NaLi2AlH6 [R-3] by r2SCAN meta-GGA → magnetic moment 0.00 Bohr magnetons per atom
NaBe(CO3)(OH) [P2_1] by HSE06 hybrid DFT → calculated VBM–CBM gap 7.03 eV
LiCuSbO4 [P2/c] by r2SCAN meta-GGA → maximum on-site magnetic moment 0.65 μB, net magnetization 0.00 T, lowest energy among non-FM spin configurations, referenced to FM -10 meV per magnetic atom
HfCuSbO [P4/nmm] by HSE06 hybrid DFT → calculated VBM–CBM gap 0.22 eV
KCuMn2O6 [C2/m], gap: HSE06, wavelength: 589, thickness: 500 by r²SCAN+U with independent particles and HSE06's gap, where absorption reaches 1 per μm (remark: by direct transitions alone, 0.15 eV above the indirect gap) → photon energy at which the absorption coefficient reaches 1 μm⁻¹ 3.04 eV
MnSc2CrO7 [C2/m], transition: Curie by r²SCAN+U fit to orders, Monte Carlo → TC (energy-mapping method) 127 K
KTa2Se6 [C2/m] by r2SCAN meta-GGA → ΔHf -0.87 eV/atom
Li2PbCl4 [I4/mmm] by r²SCAN+rVV10 → density 3.66 g cm⁻³, cohesion energy 3.37 eV/atom
MnTcO3 [R3c] by r²SCAN+U+rVV10 → calculated direct band gap 1.51 eV
Mn2Fe2Se5 [Cm] by r2SCAN meta-GGA → magnetic moment 0.00 Bohr magnetons per atom
TaSiCl8 [C2/m] by HSE06 hybrid DFT → calculated VBM–CBM gap 2.29 eV
tetragonal BaNi2As2 [I4/mmm] by PBEsol+DMFT at 600 K with a fixed double counting, paramagnetic → energy gap from paramagnetic DMFT 0.0 eV, mass renormalisation factor within DMFT 1.2, linear specific-heat coefficient γ (DMFT, per f.u.) 9.8 mJ/(mol K²), max. local √⟨m_z²⟩ (DMFT) 1.00 μB, largest long-lived local moment of the paramagnet along a single axis from dynamical mean-field theory 0.1 μB; vs experiment: band gap 0 eV (metallic, no gap)
sodium gallium hydride (NaGaH4) [P6_222] by r2SCAN meta-GGA → shear elastic modulus 9 GPa, elastic modulus 22 GPa
CuFeOF3 [P2_1] by a study of an altermagnet's splitting in HSE06 (with r²SCAN+rVV10's k-mesh correction) → mean altermagnetic spin-splitting energy calculated with the HSE06 hybrid functional 0.045 eV
Tl3CdSbO5 [C2/m] by r2SCAN meta-GGA → r2SCAN-calculated ε_inf 5.67
Sr3Co2O5I2 [C2/m] by r2SCAN meta-GGA → magnetic moment 0.00 Bohr magnetons per atom
Ba5Bi2O9(O2) [Amm2] by derived from G₀W₀@HSE06 → Eg(G0W0) − Eg(HSE06) 1.13 eV
Sc3CNF2 [P2/m] by r²SCAN+rVV10 → shear elastic modulus 51 GPa, elastic modulus 125 GPa
bismuth antimonide (BiSb) [Pnma] by HSE06 hybrid DFT → calculated direct band gap 0.18 eV
Li3Co2Fe2O8 [C2/m] by r2SCAN meta-GGA → density 4.74 g cm⁻³, E_compound − E_competing phases 50 meV per atom, cohesion energy 4.78 eV/atom
VFeSb [Cmcm] by r2SCAN meta-GGA → density 8.23 g cm⁻³, E_compound − E_competing phases 313 meV per atom, cohesion energy 3.83 eV/atom, Fermi-level density of states 0.75 per eV per atom
RbAlS2 [C2/c] by r²SCAN+rVV10 → density 2.66 g cm⁻³, E_compound − E_competing phases 28 meV per atom, cohesion energy 4.19 eV/atom
Rb2SmScTe4 [R-3m] by r²SCAN+rVV10 (remark: 4f levels left out) → calculated direct band gap 1.74 eV
Rb2BaMo2O8 [R-3m] by r2SCAN meta-GGA → magnetic moment 0.00 Bohr magnetons per atom
ordered LuOI0.5Br0.5 [Pmma] by DD-r²SCANH with spin-orbit coupling → calculated VBM–CBM gap 5.96 eV
CaNi5Sn2 [I4/mcm] by r²SCAN+rVV10 → magnetic moment 0.30 Bohr magnetons per atom
PHF2 [P212121] by r²SCAN+D4 → mean atomic volume 12.8 Å³/atom
Sr3Ni4Pt2Zn6 [I4/mmm] by r²SCAN+rVV10 → magnetic moment 0.00 Bohr magnetons per atom
U5ON3 [P2_1/m] by r2SCAN meta-GGA → density 15.39 g cm⁻³, cohesion energy 6.51 eV/atom, Fermi-level density of states 1.03 per eV per atom
Y2TeSeS [R3m] by r²SCAN+rVV10 → magnetic moment 0.00 Bohr magnetons per atom
Lu3Y(BO3)4 [R3m] by r2SCAN meta-GGA → magnetic moment 0.00 Bohr magnetons per atom
LaNi2Sn2 [P2_1/m] by DFT (PBE) → shear elastic modulus 26 GPa, elastic modulus 72 GPa